gallia (#148), ε_[0001] = -2.4%, uniaxial / SevenNet-0 (machine-learned potential) / E_strain: 3.902 meV atom⁻¹ / stress along the uniaxial loading direction (positive for tension): -4.955 GPa
ordered RbTa0.5Nb0.5O3 (#6), cell parameters taken from K2TaNbO6 / GGA-PBEsol (remark: doubtful) / orientationally averaged effective hole mass (harmonic average): 1.447 mₑ
Cu2MnZrF8 (#82) / PBE+U / largest atomic spin magnetic moment: 4.700 μB
ZrS2 (Fm-3m) / GGA-PBEsol (remark: without LO-TO splitting) / highest-frequency Γ mode without LO–TO splitting: 262 1/cm; vs measured: ZrS2 (1T trigonal, P-3m1): highest zone-centre phonon = 334 cm⁻¹ (300 K, micro-Raman spectroscopy)
calcite-type InBO3 (R-3c), -1.5% biaxial strain in the (0001) plane, other dimensions held / GGA-PBEsol / E_strain: 7.618 meV atom⁻¹ / average in-plane normal stress (+ tensile, − compressive): -7.420 GPa
ordered SnGe1.5Si0.5N4 (#8), ε_[001] = -2.4%, uniaxial / PW91 (remark: doubtful) / orientationally averaged effective hole mass (harmonic average): 0.867 mₑ
tantalum(V) oxide (#25), ε_[100] = -1.5%, uniaxial / GGA-PBE / electron effective mass m*: 0.57 mₑ
ordered Sn0.5Ge0.5Sb2Se4 (#8) / GGA-PBEsol / E_form: -0.2 eV per atom
Sc3YAlN5 (#160) / MACE-MPA-0 (machine-learned potential) / average volume per atom: 12 Å^3/atom
ordered Sc0.5In0.25Al0.25N (#10) / DFT-LDA / computed bandgap: 1.3 eV
CaCH2S3Cl (#12) / GGA-PBEsol / average volume per atom: 19 Å^3/atom
Ga3AlIn2N6 (P31m) / PBE0 / computed minimum direct band gap: 3.124 eV
ordered W0.75Mo0.25C (#44) / GGA-PBEsol / a-axis lattice constant: 2.898 angstrom / length of lattice vector b: 11.29 angstrom / length of lattice vector c: 5.014 angstrom / ρ: 14.08 g/cm^3 / mean NN distance: 2.185 angstrom / min. C–1NN distance: 2.181 angstrom
wurtzite boron monoarsenide (#186), (0001) plane strained biaxially by +1.2% / GGA-PBE / E_strain: 4.369 meV atom⁻¹ / average in-plane normal stress (+ tensile, − compressive): 4.065 GPa
ZrPtSi (#62) / GGA-PBE / average volume per atom: 17 Å^3/atom; vs measured: volume = 16.17 Å³/atom (295 K, diffraction)
K3TiF7 (#127) / GGA-PBE / E_form: -3.1 eV per atom
ordered ZnS0.25Se0.5Te0.25 (#156) / GW (G₀W₀@PBE) / computed minimum direct band gap: 1.215 eV
ordered W0.5Mo0.5Ge0.5Si1.5 (#99), (001) plane strained biaxially by +3.6% / PET-MAD-S 1.6 (machine-learned potential) / average volume per atom: 15 Å^3/atom
TaWMo (P3m1) / GGA-PBEsol / D(E) averaged from about 0.2 eV below to about 0.2 eV above EF: 0.790 states/eV per atom / Fermi velocity averaged over the Fermi surface: 5.496 10⁵ m/s
ordered Ge0.25Si0.75O2 (#5), 16 GPa / SevenNet-l3i5 (machine-learned potential) / lowest zone-centre optic mode frequency (negative when imaginary): 79.50 1/cm
GaAlB2N4 (P-6m2) / rev-vdW-DF2 / average volume per atom: 12 Å^3/atom
cubic calcium metastannate, 4 GPa / rigid-ion Morse (force field) / average volume per atom: 13 Å^3/atom; vs measured: CaSnO3 (Pm-3m) at ambient pressure: volume = 10.97 Å³/atom (diffraction)
L10 CoPt, AFM, alternating (100) planes / rSCAN / D(E) averaged from about 0.4 eV below to about 0.4 eV above EF: 0.757 states/eV per atom / largest atomic spin magnetic moment: 2.051 μB; vs measured: CoPt (P4/mmm): ordered moment = 1.7 μB (for Co, on a powder)
MgCdCrO4 (Imma) / PBE+U / magnetic moment: 0.3 μB/atom
Mg4TiN4 (P-43m), on the lattice of Mg4ZrN4 / HSEsol / computed minimum direct band gap: 3.608 eV
In6AlSb5As2 (#160) / GGA-PBEsol / E_form: -0.1 eV per atom
TaWS2Se2 (#156), ε_[11-20] = +0.75%, uniaxial / PBE+D3(BJ) / average volume per atom: 19 Å^3/atom
InGa2As3 (I-4m2), +1.6% biaxial strain in the (001) plane, other dimensions held / RPBE / E_strain: 4.723 meV atom⁻¹ / average in-plane normal stress (+ tensile, − compressive): 1.692 GPa
HfTaCN (P4/mmm) / GGA-PBE / D(E) averaged from about 0.2 eV below to about 0.2 eV above EF: 0.327 states/eV per atom / Fermi velocity averaged over the Fermi surface: 8.800 10⁵ m/s
LiNbNCl (P-6m2), +1.6% biaxial strain in the (0001) plane / r2SCAN+D3(BJ) / computed bandgap: 0.0 eV
Fe2Co2Ni (#107) / revTPSS / D(E) averaged from about 0.2 eV below to about 0.2 eV above EF: 1.047 states/eV per atom / spin polarisation near the Fermi level: -71.98 % / largest atomic spin magnetic moment: 2.598 μB
ordered Cd0.5Zn0.5Te (#140) / GGA-PBEsol / E_form: 0.1 eV per atom